Crystal & Symmetry & Case & Method & Average volume per atom [Å^3/atom] & experiment \\
\hline
orthorhombic Al$_4$AsPSb$_2$ & Fmm2 & - & DFT (PBE) & 26 & - \\
rhombohedral Pb$_3$Si$_7$ & R3m & - & PET-MAD-S 1.6 (machine-learned potential) & 26 & - \\
monoclinic ordered Ga$_{0.25}$Al$_{0.75}$N & Cm & (001) plane strained biaxially by -1% & DFT (PBEsol) & 11 & - \\
Ta2Nb4S15 & Cm & - & DFT (r2SCAN) & 23 & - \\
monoclinic Fe$_3$Co$_2$ & C2/m & (010) plane strained biaxially by -1% & EAM (force field) & 11 & - \\
hexagonal FePtAs & P$\bar{6}$2m & (0001) plane strained biaxially by -1.2% & PET-OMat-S (machine-learned potential) & 15 & - \\
hexagonal HfMoN$_2$ & P$\bar{6}$m2 & - & DFT (r2SCAN) & 13 & - \\
La3Fe5GeO14 & P3 & - & PBE+U & 14 & - \\
rhombohedral Ru$_3$Co$_3$Ni & R3m & - & MACE-MPA-0 (machine-learned potential) & 13 & - \\
cubic Cu$_2$O & Pn$\bar{3}$m & (001) plane strained biaxially by +0.75% & PET-OMat-S (machine-learned potential) & 13 & unstrained Cu2O (Pn-3m): volume = 12.97 Å³/atom (diffraction) \\
perovskite LaScO$_3$ & - & (001) plane strained biaxially by -2% & DFT (PBEsol) & 13 & unstrained LaScO3 (Pnma): volume = 13.31 Å³/atom (diffraction) \\
orthorhombic CaMgMn$_2$Bi$_4$ & Pmm2 & 2 GPa & DFT (PBEsol) & 24 & - \\
τ-AlMn & - & - & DFT (LDA) & 12 & - \\
tetragonal Cs$_2$RbI$_3$ & I4/mmm & - & DFT (PBE) & 58 & - \\
rhombohedral NbRu$_3$O$_8$ & R$\bar{3}$ & - & DFT (PBE) & 10 & - \\
tetragonal Al$_3$PAs$_2$ & I$\bar{4}$m2 & - & PET-OMAD-S (machine-learned potential) & 22 & - \\